Simulation summary

According to GGA-PBEsol, W substituting for Nb (site 1 of 5) in Nb14MoRh (P4/mmm) (1 in 28) has a density of states within about 0.4 eV of the Fermi level of 0.993 states/eV per atom.

According to r2SCAN meta-GGA, a cadmium substitutional on palladium (site 1 of 3) in InPd4Sr2As3 (C222) (1 of 12 replaced) has a lattice constant a of 6.196 Å, a lattice constant b of 6.196 Å, a lattice constant c of 10.87 Å, a mean distance from the doped site to its 4 nearest neighbours of 2.717 Å and a change in volume per atom of 1.313 %.

At the r2SCAN+rVV10 level, a bismuth substitutional on zinc (site 1 of 3) in Zn6CdMgS8 (P-42m) (1 of 12 replaced) shows a net spin moment of the cell of 1 μB and a largest spin moment on one atom of 0.279 μB.

According to N12, V4Mn5Ti3Zr4 (I4mm) has a density of states within about 0.4 eV of the Fermi level of 1.311 states/eV per atom and a largest spin moment on one atom of 0.001 μB.

According to r2SCAN-L, a neutral Au vacancy (12-fold site) in Au5AgGa (P4/mmm) (28-atom cell, from the pure elements) (remark: doubtful: it includes the strain energy of another functional's geometry) has a formation energy of 0.5 eV.

According to PET-OMat-S (machine-learned potential), In3Al9Rh4 (P1) has a formation energy of -0.5 eV per atom.

At the r2SCAN+rVV10 level, a neutral Ca interstitial in Ca5CoO6 (C2/m) (36-atom cell, from the pure elements) (remark: doubtful: it includes the strain energy of another functional's geometry) shows a formation energy of 0.9 eV.

At the r2SCAN meta-GGA level, a neutral Ni vacancy in NiCuAl3 (P3m1) (30-atom cell) shows a mean outward shift of the defect site's first shell of neighbours of -0.010 Å and a largest shift of a host atom of 0.105 Å.

According to HSE06 hybrid DFT, a niobium substitutional on titanium in In5Ti2 (P4/mbm) (1 of 8 replaced) has a density of states within about 0.4 eV of the Fermi level of 0.451 states/eV per atom.

At the HSE12s level, UCu2As2 (P-3m1) shows a calculated band gap of 0.0 eV.

At the r2SCAN meta-GGA level, the SnBe2GeP4(1 0 0) surface (I-4) (t_film = 13.2 Å) shows a mean distance to the nearest neighbour of 2.220 Å, a distance between the film's outermost nuclei of 12.44 Å and a shortest distance between two atoms of 2.101 Å.

At the r2SCAN meta-GGA level, the VCsI3(10-10) surface (P63/mmc) (t_film = 13.8 Å) (remark: not the ground state) shows a surface energy of 0.1 J/m².

According to GGA-PBEsol, a (100)-oriented slab of Pd8SbTe2 (around 7 Å in thickness, indices relative to the ordered structure's axes, outermost Te exchanged for S) has a calculated band gap of 0.0 eV.

At the GGA-PBEsol level, AlNaSe2 (I-42d) shows a calculated widest gap near the Fermi level of 2.534 eV and a calculated gap between filled and empty levels of 2.534 eV.

At the r2SCAN meta-GGA level, the (11-20) surface of AuInSn2 (R3m) (8.7 Å film) (remark: doubtful) shows a density of states within about 0.2 eV of the Fermi level of 0.368 states/eV per atom.

At the GGA-PBEsol level, magnesium metagermanate (Cm) shows a volume of 11 Å³ per atom. When MgGeO3 (C2/c) is measured, the volume is 10.88 Å³/atom (293 K, diffraction).

At the HSE06 hybrid DFT level, an aluminum substitutional on gold in A15 AuV3 (1 of 8 replaced) shows a density of states within about 0.4 eV of the Fermi level of 0.706 states/eV per atom.

According to HSE06+D3, bismuth selenobromide (P3m1) has a mean electron effective mass of 0.32 electron masses.

According to HSE06+D3(BJ), a chlorine substitutional on bromine in ytterbium oxybromide (P4/nmm) (1 of 8 replaced) (remark: doubtful: it includes the strain energy of another functional's geometry) has a substitution energy of -0.2 eV.

According to DD-RSH-CAM, Sb substituting for Si (6-fold site) in BaSi4O9 (P-6c2) (1 in 8) has a calculated widest gap near the Fermi level of 3.714 eV, a calculated gap between filled and empty levels of 3.035 eV, a net spin moment of the cell of 1 μB and a largest spin moment on one atom of 0.411 μB.

According to HSE12s, the (100) surface of RbCuFCl2 (I4/mcm) (10.9 Å film) (remark: doubtful: the k-mesh, or the interpolation on it, may be too coarse) has a density of states within about 0.2 eV of the Fermi level of 0.182 states/eV per atom.

According to GGA-PBEsol, the RbH2OF(0 1 0) surface (Pnma) (t_film = 6.2 Å) has a distance between the film's outermost nuclei of 4.619 Å and a shortest distance between two atoms of 0.997 Å.

At the r2SCAN meta-GGA level, the PtY5Se4(1 0 0) surface (I4/mmm) (t_film = 4.0 Å) shows a density of states within about 0.2 eV of the Fermi level of 1.108 states/eV per atom.

At the r2SCAN+D3(BJ)-ATM+SOC level, the Zn3HfMg2(1 0 1) surface (P4/mmm) (t_film = 12.0 Å) shows a work function of 4.0 eV.

At the GGA-PBEsol level, the PdCsBr3(1 1 0) surface (C2/c) (t_film = 12.7 Å) shows a calculated band gap of 1.1 eV.

According to GGA-PBEsol, a neutral gallium-site vacancy (site 1 of 2) in AlGa2N3 (Cc) (pure-element reservoirs, 36-atom supercell) has a formation energy of 7.7 eV.

According to r2SCAN meta-GGA, an aluminum substitutional on tin (site 2 of 2) in Sn3Si5 (P-4m2) (1 of 12 replaced) has a substitution energy of 0.1 eV.

According to HSE06 hybrid DFT, a neutral ruthenium-site vacancy in GaRuZrSc (P4mm) (supercell size: 32 atoms) has a density of states within about 0.4 eV of the Fermi level of 0.252 states/eV per atom.

At the mTASK level, AgAuSc (P4/nmm) shows a calculated band gap of 0.0 eV.

According to r2SCAN+D3(BJ), GaAlIn6Se6S2 (P1) has a hole mass (harmonic mean over directions) of 0.301 m_e and an energy of mixing from In3GaSe3S and In3AlSe3S in the Cm structure of -0.347 meV/atom.

At the AM05 level, the W2TaHfSi2(1 1 0) surface (Fmm2) (t_film = 8.7 Å) (remark: doubtful: it includes the strain energy of another functional's geometry) shows a surface energy of 2.7 J/m².

At the r2SCAN meta-GGA level, AlHf2N MAX phase (P63/mmc) shows a lattice constant a of 3.181 Å and a lattice constant c of 14.28 Å.